Calculated properties

MACE-MPA-0 (machine-learned potential) gives rock-salt ZrC in Fm-3m (remark: without LO-TO splitting) a highest phonon wavenumber at q = 0 (without LO–TO splitting) of 359 1/cm. In experiments on ZrC (Fm-3m), the zone-centre TO phonon is 13 THz, or 434 cm⁻¹ (zone-centre optical mode, TO and LO not distinguished).
DFT-PBEsol predicts that α-elemental gallium ((100)-plane biaxial strain: +3.6%, cell clamped out of plane) (remark: without LO-TO splitting) has a highest phonon wavenumber at q = 0 (without LO–TO splitting) of 209 1/cm. Experimentally, unstrained Ga (Cmce) has a highest zone-centre phonon of 246 cm⁻¹ (Raman scattering).
DFT (LDA) gives ordered GeSe₀.₅Te₀.₅ in P4/mmm (remark: without LO-TO splitting) a highest phonon wavenumber at q = 0 (without LO–TO splitting) of 102 1/cm.
MACE-MPA-0 (machine-learned potential) gives NiSi₃P₄ in I4̄2m (under 2 GPa) (remark: without LO-TO splitting) a highest phonon wavenumber at q = 0 (without LO–TO splitting) of 412 1/cm.
PBE+D3(BJ) gives LiAsBr₄ in C2/m (remark: without LO-TO splitting) a highest phonon wavenumber at q = 0 (without LO–TO splitting) of 288 1/cm.
PET-OMat-S+D3(BJ) (machine-learned potential) predicts that Li₄SiCS₆ in C2 (remark: without LO-TO splitting) has a highest phonon wavenumber at q = 0 (without LO–TO splitting) of 973 1/cm.
DFT-PBE predicts that rock-salt ScS in Fm-3m (+1.5% biaxial strain in the (110) plane) (remark: without LO-TO splitting) has a highest phonon wavenumber at q = 0 (without LO–TO splitting) of 302 1/cm.
SevenNet-l3i5 (machine-learned potential) gives Ca₂TiZrO₆ in P4/mcc (remark: without LO-TO splitting) a highest phonon wavenumber at q = 0 (without LO–TO splitting) of 871 1/cm.
PET-OMat-S (machine-learned potential) predicts that GaAl₅P₅Sb in Cm (remark: without LO-TO splitting) has a highest phonon wavenumber at q = 0 (without LO–TO splitting) of 429 1/cm.
PET-OMat-S (machine-learned potential) predicts that ScNbMnCo in P4mm (remark: without LO-TO splitting) has a highest phonon wavenumber at q = 0 (without LO–TO splitting) of 302 1/cm.
DFT-PBEsol gives purple plague (gold dialuminide) in Fm3̄m (under uniaxial strain of +1% in the [111] direction) (remark: without LO-TO splitting) a highest phonon wavenumber at q = 0 (without LO–TO splitting) of 263 1/cm.
RPBE predicts that zinc-blende Si₀.₅Ge₀.₅ (remark: without LO-TO splitting) has a highest phonon wavenumber at q = 0 (without LO–TO splitting) of 395 1/cm. When Si0.5Ge0.5 (diamond-type random alloy, Fd-3m) is measured, the highest zone-centre phonon is 490 cm⁻¹ (film, 300 K, Raman scattering).
DFT-PBE predicts that Al₃Sb₂Bi in I4̄m2 (remark: without LO-TO splitting) has a highest phonon wavenumber at q = 0 (without LO–TO splitting) of 316 1/cm.
DFT (LDA) gives ordered Sc₀.₇₅Al₀.₂₅N in Cmmm (remark: without LO-TO splitting) a highest phonon wavenumber at q = 0 (without LO–TO splitting) of 708 1/cm.
DFT-PBEsol predicts that In₂AuSb₃ in Imm2 (remark: without LO-TO splitting) has a highest phonon wavenumber at q = 0 (without LO–TO splitting) of 172 1/cm.
GFN1-xTB (tight binding) gives GeSi3 in P3m1 (+2% biaxial strain in the (10-10) plane, other dimensions held) (remark: without LO-TO splitting) a highest phonon wavenumber at q = 0 (without LO–TO splitting) of 416 1/cm. Experiment gives Si0.75Ge0.25 (diamond-type random alloy, Fd-3m) a highest zone-centre phonon of 502 cm⁻¹ (film, 300 K, Raman scattering).
PET-OMat-S (machine-learned potential) gives CrTiVN₃ in P3m1 (remark: without LO-TO splitting) a highest phonon wavenumber at q = 0 (without LO–TO splitting) of 586 1/cm.
SevenNet-l3i5 (machine-learned potential) predicts that TaSiC₂ in P4̄m2 (remark: without LO-TO splitting) has a highest phonon wavenumber at q = 0 (without LO–TO splitting) of 724 1/cm.
PET-OMat-S (machine-learned potential) predicts that ZrSiC₂ in P6₃mc (remark: without LO-TO splitting) has a highest phonon wavenumber at q = 0 (without LO–TO splitting) of 775 1/cm.
GFN1-xTB (tight binding) gives ordered NbS₀.₅Se₁.₅ in P3m1 (remark: without LO-TO splitting) a highest phonon wavenumber at q = 0 (without LO–TO splitting) of 319 1/cm.
SevenNet-0 (machine-learned potential) predicts that Sm2TiAlO6 in R-3 (remark: without LO-TO splitting) has a highest phonon wavenumber at q = 0 (without LO–TO splitting) of 671 1/cm.
DFT-PBEsol gives lonsdaleite (C) in P63/mmc (+1% biaxial strain in the (0001) plane) (remark: without LO-TO splitting) a highest phonon wavenumber at q = 0 (without LO–TO splitting) of 1276 1/cm. As measured, unstrained C (diamond, Fd-3m) has a highest zone-centre phonon of 1332 cm⁻¹ (single crystal, Raman).
GFN1-xTB (tight binding) gives GeSi₂ in P3̄m1 ((0001)-plane biaxial strain: +3.6%, cell clamped out of plane) (remark: without LO-TO splitting) a highest phonon wavenumber at q = 0 (without LO–TO splitting) of 381 1/cm.
PET-OMAD-S (machine-learned potential) predicts that InScNP in P3m1 ((0001)-plane biaxial strain: +2.25%, cell clamped out of plane) (remark: without LO-TO splitting) has a highest phonon wavenumber at q = 0 (without LO–TO splitting) of 458 1/cm.